Simulation summary

calcium difluoride (space group #225), under biaxial strain of -3% in the (110) plane; HSE06; volume per atom 13.2 Å3/atom [lab value: unstrained CaF2 (Fm-3m): volume = 13.58 Å³/atom (diffraction)]
CuBSSe (space group #9); GLLB-SC; mh* (harmonic average over directions) 0.380 m0
Cu2NbMg (space group #225); TPSS (remark: doubtful: it includes the strain energy of another functional's geometry); ΔHf 0.12 eV/atom
Nb3CrC2N2 (space group #156); MACE-MPA-0 (machine-learned potential) (remark: without LO-TO splitting); ω_max(Γ) 554 cm-1